Computed values

Task: estimate the DFT-r2SCAN result for KGaTe2 [No. 122].
Answer: density 4.154 g/cm³, mean distance to the nearest neighbour 2.848 Å, lattice constant a 7.878 Å, lattice constant c 9.379 Å and mean distance from the K site to its 4 nearest neighbours 3.503 Å

Task: estimate the DFT-PBEsol result for Sc4ZrCd5 [No. 123].
Answer: elastic constant C33 97.14 GPa, elastic constant C44 65.93 GPa, Poisson's ratio (Hill average) 0.310, longitudinal speed of sound in a polycrystal 4.407 km/s, transverse speed of sound in a polycrystal 2.310 km/s and elastic Debye temperature 278.5 K

Q: What does DFT-r2SCAN give for WFe3Ni4 [No. 139] (pressure: 4 GPa)?
A: The density of states within about 0.2 eV of the Fermi level is 0.617 states/eV per atom, the spin polarisation near the Fermi level is -16.83 % and the largest spin moment on one atom is 2.929 μB.

Task: estimate the PET-MAD-S 1.6+D3(BJ) (machine-learned potential) result for Cs2PbHgCl6 [No. 225] (uniaxial strain ∥ [111]: -3.6%, transverse dimensions constant).
Answer: energy relative to the unstrained cell 5.619 meV/atom and uniaxial stress, positive in tension -1.583 GPa

Q: What does DFT-PBEsol give for Cd4MgHgBe2Te8 [Imm2] (+2.4% shear strain between [001] and [010])?
A: The hole mass (harmonic mean over directions) is 0.201 m_e, the energy relative to the unstrained cell is 1.285 meV/atom and the shear stress is 0.557 GPa.

Q: What does DFT-PBEsol give for AlCu7 [No. 10]?
A: The volume is 11.7 Å³/atom.

Task: estimate the DFT-PBEsol result for Hg3Be2S5 [No. 160].
Answer: volume 20.6 Å³/atom

Q: What does MACE-MPA-0 (machine-learned potential) give for Ag3AlS4 [No. 121]?
A: The lowest optical phonon at the zone centre (negative if imaginary) is 45.21 cm⁻¹.

Q: What does MACE-MPA-0 (machine-learned potential) give for AlSr2NbO6 [No. 123]?
A: The lowest optical phonon at the zone centre (negative if imaginary) is 55.86 cm⁻¹.

In the lab, unstrained Ge (4-layer polytype, P63/mmc) shows a = 3.99, c = 13.107 Å (powder X-ray diffraction refinement). In the lab, unstrained Ge (fcc, Fd-3m) shows a density of 5.32 g/cm³ (293 K).
Q: What does DFT-r2SCAN give for 4H-Ge (+2% uniaxial deformation along [0001])?
A: The lattice constant a is 3.994 Å, the lattice constant c is 13.41 Å, the density is 5.208 g/cm³, the mean distance to the nearest neighbour is 2.460 Å, the shortest distance from Ge to its first shell of neighbours is 2.460 Å and the longest distance from Ge to its first shell of neighbours is 2.507 Å.

Task: estimate the optB88-vdW result for Mn2N [No. 194].
Answer: density of states within about 0.2 eV of the Fermi level 0.905 states/eV per atom

Q: What does DFT (LDA) give for Sc2HfIn [No. 123]?
A: The formation energy is -0.28 eV/atom.

Task: estimate the vdW-DF3-opt1 result for TiNb3C4 [No. 25].
Answer: density of states within about 0.2 eV of the Fermi level 0.462 states/eV per atom

Task: estimate the DFT-HSE06 result for Mg2Al2MnS6 [C2/m].
Answer: calculated band gap 2.34 eV

Task: estimate the PET-OMat-S (machine-learned potential) result for ordered Rb2Se0.25S0.25Te0.5 [No. 10].
Answer: volume 47.6 Å³/atom

Q: What does DFT-r2SCAN give for TiNi5As [No. 123]?
A: The volume is 12.3 Å³/atom.